Calculated properties

formula & space group & system & functional & remark & result & measured \\
\hline
BaCa2Zn2 & Cmmm & - & r2SCAN meta-GGA & - & density of states within about 0.2 eV of the Fermi level 0.873 states/eV per atom; shear modulus (Hill average) 11.86 GPa; Young's modulus (Hill average) 30.12 GPa; Poisson's ratio (Hill average) 0.270; longitudinal speed of sound in a polycrystal 3.306 km/s; transverse speed of sound in a polycrystal 1.855 km/s & - \\
CuAsO4 & I-4 & - & DFT (PBEsol) & - & bulk modulus 43 GPa & - \\
Ba2InTaO6 & Fm-3m & - & PET-MAD-S 1.6 (machine-learned potential) & without LO-TO splitting & highest zone-center phonon 810 cm-1 & - \\
L12 PdCu3 & Pm-3m & external pressure of 1.5 GPa & r2SCAN-L & - & density of states within about 0.2 eV of the Fermi level 0.379 states/eV per atom; mean Fermi velocity 6.996 10⁵ m/s & - \\
ZrPtZnIn & F-43m & - & r2SCAN meta-GGA & - & density of states within about 0.2 eV of the Fermi level 0.377 states/eV per atom; mean Fermi velocity 6.044 10⁵ m/s; Drude plasma energy (mean over directions) 4.993 eV; resistivity times mean free path, ρλ (mean over directions) 14.22 10⁻¹⁶ Ω m² & - \\
SnO2 & Ibam & external pressure of 6 GPa & rVV10 & without LO-TO splitting & highest zone-center phonon 641 cm-1 & SnO2 (rutile (cassiterite), P42/mnm) at ambient pressure: highest zone-centre phonon 773 cm⁻¹ (Raman) \\
Ag2ZnSiSe4 & Pc & - & r2SCAN meta-GGA & - & formation energy -0.47 eV/atom & - \\
KGaO2 & P63/mmc & - & SCAN+rVV10 & - & volume 12.0 Å³/atom & KGaO2 (Pbca): volume 15.07 Å³/atom (diffraction) \\